First-principles data

compound, space group, case, functional, remark, result, experiment
β-TiCl3, P63/mcm, -, PBE+D3(BJ), -, largest spin moment on one atom 0.138 μB, -
Mg3Se2Te, P63mc, -, PET-OMAD-S+D3(BJ) (machine-learned potential), without LO-TO splitting, highest zone-center phonon frequency 325 cm⁻¹, -
tetragonal Cr1 N2 Ta1, P4/mmm, -, PBEsol, -, lattice constant a 3.028 Å; lattice constant c 4.225 Å; density 11.19 g/cm³; mean distance to the nearest neighbour 2.112 Å; shortest distance from N to its first shell of neighbours 2.112 Å; longest distance from N to its first shell of neighbours 2.141 Å, -
trigonal Al1 As1 In5 P5, P3m1, uniaxially strained by +2.4% along [11̄00], HSE03, -, calculated smallest direct gap 1.009 eV, -
Mo1 Se4 W1, -, two-dimensional crystal, optB86b-vdW, -, calculated smallest direct gap 1.470 eV, -
tetragonal C3 Nb1 Ta1 Ti1, I4mm, -, PW91, -, density of states within about 0.2 eV of the Fermi level 0.327 states/eV per atom, -
Br1 Ge1 I1, -, two-dimensional crystal, PBEsol, doubtful, ionization potential 6.29 eV, -
cubic K1 Nb1 O6 P1 Sr1, F4̄3m, -, MACE-MPA-0 (machine-learned potential), -, lowest optical phonon at the zone centre (negative if imaginary) 144.4 cm⁻¹, -
PdPt2S3, Cmc21, -, PBE, -, density of states within about 0.4 eV of the Fermi level 0.564 states/eV per atom, -
monoclinic As2 P2 Pb1 Si2 Sn1, Cm, -, PET-MAD-S 1.6 (machine-learned potential), doubtful: it relaxed to a cell whose proportions differ from the given one's by over 8%, formation energy 0.06 eV per atom, -
trigonal In4 S1 Se3, P3m1, +1% equibiaxial strain in (0001), PBE+D3(BJ), -, volume 29.1 Å³ per atom, -
cubic Cu, Fm3̄m, -, PBE, -, volume 11.9 Å³ per atom, volume = 11.81 Å³/atom (diffraction)
zinc blende InP, -, uniaxially strained by -3% along [110], PBE+D3(BJ), -, calculated band gap 0.50 eV, "unstrained InP (cubic (-43m), F-43m): band gap = 1.35 eV"
trigonal Al3 As1 P2, P3m1, -, r²SCAN, -, calculated smallest direct gap 2.925 eV, -
rutile TiO2, P42/mnm, -1.5% biaxial strain in the (100) plane, LDA, -, "energy relative to the unstrained cell 4.091 meV/atom; mean in-plane stress, positive in tension -4.319 GPa", -
Cd4S3Te, P3m1, -3.6% biaxial strain in the (0001) plane, PET-MAD-S 1.6 (machine-learned potential), -, "energy relative to the unstrained cell 19.30 meV/atom; mean in-plane stress, positive in tension -3.168 GPa", -
tetragonal In1 Li1 O2, P4/nmm, -0.75% equibiaxial strain in (001), PBE+D3(BJ), -, volume 11.4 Å³ per atom, -
In2AgCu, P-6m2, -, PBEsol, -, lowest optical phonon at the zone centre (negative if imaginary) 53.79 cm⁻¹, -
BiSbSTe2, R3m, -, LDA, -, lowest optical phonon at the zone centre (negative if imaginary) 51.50 cm⁻¹, -
rhombohedral Ag1 C2 Fe1 O6, R3̄, uniaxially strained by -1% along [0001], r²SCAN, not the ground state, net magnetic moment 0.50 μB per atom, -
MgO, Fm-3m, -, PET-OMat-S (machine-learned potential), -, volume 9.6 Å³ per atom, volume = 9.34 Å³/atom (diffraction)
tetragonal C1 Ge1 Si2, I4̄2d, -, LDA, -, lowest optical phonon at the zone centre (negative if imaginary) 155.2 cm⁻¹, -
Sc12MnCoTe4, P-62m, at 8 GPa, PBEsol, -, lattice constant a 7.431 Å; lattice constant c 7.236 Å; density 5.585 g/cm³; mean distance to the nearest neighbour 2.731 Å; shortest distance from Co to its first shell of neighbours 2.524 Å; longest distance from Co to its first shell of neighbours 2.524 Å, -
monoclinic Bi1 Cu1 H4 O4, P2/m, -, PBE+D3(BJ), -, lattice constant a 4.416 Å; lattice constant b 3.740 Å; lattice constant c 6.105 Å; density 5.610 g/cm³; mean distance to the nearest neighbour 1.228 Å; β of the conventional cell 91.00 °, -